We ran HSE06+D3 on C18H10F6 (P-1) (P = 6 GPa) and found that its theoretical band gap is 1.56 eV.
We ran r2SCAN+D3(BJ) on CH4N2Se (P4/nmm) and found that its theoretical band gap is 4.03 eV.
We ran DFT-HSE06 on ilmenite-type MgGeO3 (R-3) (-1.5% uniaxial deformation along [1-100], cell otherwise fixed) and found that its theoretical band gap is 6.17 eV. Experiment gives unstrained MgGeO3 (Pbca) an optical gap of 5.68 eV (polycrystal, 295 K, diffuse reflectance).
We ran PBEsol+D3(BJ) on C6Cl2N2S4 (P2_1/c) and found that its theoretical band gap is 0.81 eV.
We ran DFT-HSE06 on Nb5Ge (P-62m) and found that its theoretical band gap is 0.00 eV.
We ran M11-L on hcp Cu and found that its theoretical band gap is 0.00 eV. When Cu (Fm-3m) is measured, the band gap is 0 eV (a metal, no gap).
We ran HISS on W2Mo2NbCrC6 (Cm) ((001) in-plane biaxial strain of -3.6%, no out-of-plane cell relaxation) and found that its theoretical band gap is 0.00 eV.
When Hf3NiP (Cmcm) is calculated with WC, the theoretical band gap is 0.00 eV.
We ran AM05 on TiFe2In (P4/mmm) (moments aligned ↑↑↓↓) and found that its theoretical band gap is 0.00 eV.
When YAP (YAlO3) is calculated with DD-PBE0, the theoretical band gap is 8.01 eV.
When SAsF3 (Pnma) is calculated with B1WC, the theoretical band gap is 3.72 eV.
When Sr4Pd3Au5Sn2Ge6 (Fmm2) is calculated with DFT-PBEsol, the theoretical band gap is 0.00 eV.
When Sr2ZrPbO6 (I4/m) is calculated with DFT (LDA), the theoretical band gap is 2.36 eV.
When CoNi4Ru2Al4 (P3m1) is calculated with DFT-r2SCAN, the theoretical band gap is 0.00 eV.
We ran DD-r2SCANH on NaGeBiTe3 (P3m1) (+2% uniaxial deformation along [0001], cell otherwise fixed) and found that its theoretical band gap is 1.41 eV.
When WInO4 (P-3m1) is calculated with DFT-HSE06, the theoretical band gap is 5.21 eV.
We ran DFT-HSE06 on SrPd5 (F-43m) and found that its theoretical band gap is 0.00 eV.
We ran DFT-HSE06 on Cd4Sn4Se7Te (Pmm2) (with the lattice vectors of Cd4Zn4Se7Te) and found that its theoretical band gap is 0.00 eV.
When SnSc6Te10 (R-3m) is calculated with HLE17, the theoretical band gap is 0.63 eV.
We ran DFT-HSE06 on W4CoGaS8 (F-43m) (with the lattice vectors of Cr4CoGaS8) and found that its theoretical band gap is 0.00 eV.
When Hf2Si3N5 (I4/mmm) is calculated with vdW-DF, the theoretical band gap is 0.00 eV.
We ran sX-LDA on Sn2C (Fm-3m) and found that its theoretical band gap is 0.00 eV.
We ran sX-LDA on In5GaAs2Sb4 (Cm) (ε_biax = -0.5% in the (010) plane) and found that its theoretical band gap is 0.00 eV.
When ZrS2 (P63mc) (-1% biaxial strain in the (0001) plane) is calculated with r2SCAN+rVV10, the theoretical band gap is 1.25 eV. As measured, unstrained ZrS2 (P-3m1) has a band gap of 1.82 eV.
We ran PBEsol0 on SrCaFeN2 (C2/m) and found that its theoretical band gap is 2.91 eV.
When TaPtS2Se2 (P2/m) (at 4 GPa) is calculated with OFR2, the theoretical band gap is 0.00 eV.
When C40 CrSi2 (P6222) is calculated with LAK, the theoretical band gap is 0.74 eV. Experimentally, CrSi2 (P6222) has a band gap of 0.3 eV (approximate).
We ran MS1 on stannite Cu2ZnGeSe4 (I-42m) ((110) in-plane biaxial strain of +2.25%, no out-of-plane cell relaxation) and found that its theoretical band gap is 0.00 eV. Experiment gives unstrained Cu2ZnGeSe4 (phase not stated) a band gap of 1.63 eV (direct).
When IrSi (P2_1/c) is calculated with HSE12s, the theoretical band gap is 0.00 eV.
We ran DFT-HSE06 on K2InH5 (P4/mmm) and found that its theoretical band gap is 2.17 eV.
We ran DSH on Li6UO6 (R-3m) (+2% biaxial strain in the (0001) plane) and found that its theoretical band gap is 6.48 eV.
We ran DFT-HSE06 on B2 CoGa (P = 10 GPa) and found that its theoretical band gap is 0.00 eV.